Calculated properties

According to vdW-DF-cx, PtBiSe (P213) has a density of states within about 0.4 eV of the Fermi energy of 0.435 states/eV per atom.
At the PET-OMAD-S (machine-learned potential) level, ordered Ta0.5Nb0.5W (P4/mmm) (remark: without LO-TO splitting) shows a top zone-centre optical mode of 234 1/cm.
At the HSE06 level, the (11-20) surface of Nb4AuAlC2 (P-6m2) (7.8 Å film) shows a workfunction of 3.64 eV.
At the PET-MAD-S 1.6 (machine-learned potential) level, a neutral Cu vacancy in Y2CuSe (R-3m) (28-atom cell, from the pure elements) shows an E_f of 0.25 eV.
According to PBEsol, a neutral O interstitial in La6SnO12 (R-3) (38-atom cell, from the pure elements) has an E_f of 0.07 eV.
At the PBEsol level, neutral Ni_Ir in NiIrCa (C2/m) (36-atom supercell) shows a density of states within about 0.4 eV of the Fermi energy of 0.755 states/eV per atom.
According to HSE12s, Rh2Cr (Cmcm) has a computed VBM–CBM gap of 0.00 eV.
At the HSE06+D3 level, PtZrSSe3 (Cm) shows an a of 13.68 Å, a unit cell dimension b of 3.674 Å, a length of lattice vector c of 6.102 Å, a volumetric mass density of 6.578 g/cm3, an average nearest-neighbor distance of 2.487 Å and a ∠(a, c) of the conventional cell of 113.9 °.
According to HSE06, Li substituting for Ag (next to 3 Ag, 12 Au and 1 Sr) in SrAu8Ag3 (Cm) (1 in 9) has a density of states within about 0.4 eV of the Fermi energy of 0.212 states/eV per atom.
At the r²SCAN+rVV10 level, Pb_Al in AlSc2Y (P4mm) (1 out of 8) shows a substitution energy E_sub of -0.08 eV.
At the WC level, a freestanding sheet of ordered Hf0.6Ti0.4Se2 shows a workfunction of 5.33 eV.
At the PBEsol level, Sn4S2OSe3Te2 (Pm) (remark: doubtful: it includes the strain energy of another functional's geometry) shows a Sn4S3Se3Te2–Sn4O3Se3Te2 mixing energy (Pm endmembers as reference) of 15.82 meV per atom.
At the HSE06 level, ordered ZnAs1.75P0.25 (P1) shows an effective mass of electrons of 0.45 m_e.
At the HSE06 level, the (001) surface of Mn3Si (Pmmn) (4.2 Å film) (remark: doubtful: the cells may differ in a second way, such as a distortion that only some of them made, so their differences needn't come from the stated change) shows a workfunction of 4.36 eV.
According to LDA, a freestanding sheet of InYSe3 (P3m1) (1L) (remark: doubtful) has an ionization potential (IP) of 6.83 eV.
According to LDA, neutral P_Ga in ordered Ga0.5Al0.5P (P21/m) (32 atoms per supercell, pure elements as reference) (remark: doubtful: it includes the strain energy of another functional's geometry) has an E_f of 1.73 eV.
At the HSE06 level, a thin (110)-oriented layer of Al2MnCr (t ≈ 10 Å, outermost Al atoms replaced with Cd) shows a density of states within about 0.2 eV of the Fermi energy of 0.402 states/eV per atom.
According to r²SCAN, Si_Sn in SnSrO3 (R-3c) (1 out of 8) has an a of 5.667 Å, a length of lattice vector c of 13.81 Å, a mean dopant-site bond length (CN = 6) of 1.853 Å and a volume change per atom of -3.528 %.
According to LAK, the (001) surface of wolframite-type MgWO4 (P2/c) (7.4 Å film) has an ionization potential (IP) of 7.29 eV.
At the r²SCAN+SOC level, NiAs-type IrSb (11-20) (8.0 Å thick film) (remark: doubtful: it includes the strain energy of another functional's geometry) shows an E_surf of 1.10 J m⁻².
According to r²SCAN+D3(BJ), Mn_In in beta-InSe (1 out of 16) has a computed largest gap near E_F of 0.525 eV and a computed gap between the highest occupied and lowest unoccupied levels of 0.000 eV. Experiment gives undoped InSe (P63/mmc) a band gap of 1.28 eV.
According to LDA, ordered Al0.75Ga0.25Sb (P-43m) has a Hill shear modulus of 32.82 GPa, an isotropic Young's modulus in the Voigt–Reuss–Hill (VRH) scheme of 82.51 GPa, a C11 of 87.57 GPa, a C12 of 41.12 GPa, a C44 of 41.38 GPa and a Hill-averaged Poisson ratio of 0.257.
At the r²SCAN level, the (001) surface of V2MnPd8 (C2/m) (11.7 Å film) shows an E_surf of 1.92 J m⁻².
According to SevenNet-l3i5 (machine-learned potential), Pd substituting for Ni in SrRuNiSi2 (I-4m2) (1 in 5) has a substitution energy E_sub of -0.42 eV.
At the r²SCAN+rVV10 level, PbSnIn2Ta8C4 (Imm2) shows a computed VBM–CBM gap of 0.00 eV.
At the LDA level, a thin (010)-oriented layer of GaNi2P (ca. 8 Å thick, in the ordered crystal's own setting) shows a workfunction of 5.01 eV.
According to rVV10, a sheet of Pd5SnTe2 (I4/mmm) (1 layer) has a density of states within about 0.2 eV of the Fermi energy of 0.464 states/eV per atom.
According to HSE06, Ga substituting for Si (next to 6 Fe, 1 Mn and 6 Si) in MnFe3Si4 (R3) (1 in 16) has a density of states within about 0.4 eV of the Fermi energy of 0.174 states/eV per atom, a spin polarisation of the electronic states near the Fermi level of 40.75 %, a net magnetic moment of the simulation cell (spin only) of 34.98 μB and a largest atomic spin magnetic moment of 3.230 μB.
According to PBEsol+SOC, ordered MgS0.5Te0.5 (11-20) (R3m) (6.4 Å thick film) has an electron affinity (EA) of 3.25 eV.
At the SevenNet-0 (machine-learned potential) level, RuPtCoAl3 (P4mm) shows a V/N of 13.3 Å³ per atom.
According to r²SCAN+rVV10, neutral H_i in RaB2PbO6 (R-3) (40-atom supercell) has a net magnetic moment of the simulation cell (spin only) of 1 μB and a largest atomic spin magnetic moment of 0.707 μB.
At the r²SCAN+SOC level, Ag_Cu in CuCa4 (P-1) (1 out of 6) (remark: doubtful: it includes the strain energy of another functional's geometry) shows a substitution energy E_sub of -0.48 eV.